First-principles data

| Formula | Symmetry | System | Functional | Remark | Result | experimental value |
|---|---|---|---|---|---|---|
| La4Sc4Ge4CN | Cmmm, #65 | - | WC | - | calculated band gap 0.00 eV | - |
| Mg2SnGeP4 | I-4 | - | GLLB-SC | doubtful | CBM effective mass 0.50 m₀ | - |
| Cr-Fe-Al-Ga compound Cr4Fe2AlGa | Pmmn, #59 | -2% (010) biaxial strain | PET-OMAD-S (machine-learned potential) | - | atomic volume 11.0 A^3/atom | - |
| Ba4SbTe2I | I4/mmm, #139 | - | evGW@r2SCAN | - | calculated band gap 1.81 eV | - |
| barium titanium ruthenium oxide (Ba4TiRu3O12) | R-3m, #166 | 5 GPa | MS1 | - | net spin moment 0.20 μB per atom | - |
| Y6Cu6InGe2 | C2/m | - | r2SCAN meta-GGA | - | density of states N(E) averaged over approximately EF ± 0.4 eV 0.579 states/eV per atom | - |
| ScRhGe | P-62m | - | HISS | - | calculated band gap 0.00 eV | - |
| Ba-Ir-Ru-In compound Ba2IrRuIn4 | Amm2, #38 | - | PET-OMat-S (machine-learned potential) | - | K0 46 GPa | - |
| GaAl3SbAs3 | P3m1, #156 | - | r2SCAN meta-GGA | - | heat of formation -0.45 eV/atom | - |
| Ag12NiIn3 | P4/mmm | +1.2% uniaxial strain along [001] | r2SCAN meta-GGA | - | strain averaged over the two transverse directions -0.511 % | - |
| carbon | C2/m, #12 | - | SCC-DFTB (tight binding) | - | calculated minimum direct energy gap 7.395 eV | C (Fd-3m): smallest direct gap = 7.3 eV (ultraviolet reflectance with Kramers-Kronig analysis) |
| Ba-Pd-Pb compound BaPdPb3 | I4mm, #107 | - | r2SCAN meta-GGA | doubtful | density of states N(E) averaged over approximately EF ± 0.2 eV 0.360 states/eV per atom | - |
| Mg-Ta-Co compound MgTaCo2 | Fm-3m, #225 | - | r2SCAN meta-GGA | - | atomic volume 13.5 A^3/atom | - |
| MoSbF6 | R-3 | on the lattice of MoBiF6 | HSE06+BSE | - | lowest direct exciton binding energy 3.333 eV; excitation energy of the lowest-lying bright excitonic state 2.909 eV | - |
| ordered W3Te0.5S1.5 | Amm2, #38 | - | SCAN | doubtful: it includes the strain energy of another functional's geometry | heat of formation 0.14 eV/atom | - |
| K2PbSnGeTe4 | Cm, #8 | - | PET-MAD-S 1.6 (machine-learned potential) | - | lowest zone-centre optic mode frequency (negative when imaginary) 41.83 1/cm | - |
| WOBr2I2 | P-1 | P-1 order with 71% unlike pairs | HSE06 hybrid DFT | - | calculated band gap 0.81 eV | - |
| scandium cobalt fluoride (ScCoF6) | R-3, #148 | - | HSE06 hybrid DFT | - | largest local spin magnetic moment μ_spin 3.346 Bohr magnetons | - |
| InAl4N2As3 | I-4m2, #119 | - | HSE06 hybrid DFT | - | heat of formation -0.49 eV/atom | - |
| WMo2IrO8 | P2/m | - | r2SCAN meta-GGA | - | heat of formation -1.76 eV/atom | - |
| ZrAs2O6F2 | P-3m1, #164 | - | rev-vdW-DF2 | - | calculated minimum direct energy gap 3.513 eV | - |
| U-Pt-In compound UPt2In | Fm-3m, #225 | - | DFT (PBEsol) | not the ground state | density 16.12 g/cm^3; average nearest-neighbor distance 2.919 angstrom; unit-cell edge length a 6.740 angstrom; average of the 8 shortest interatomic distances from the Pt site 2.919 angstrom | - |
| Ba2ZnHgO4 | P2/m | - | DFT (PBEsol) | - | heat of formation -1.83 eV/atom | - |
| In2AlBAs4 | Amm2 | - | TPSS | - | atomic volume 23.4 A^3/atom | - |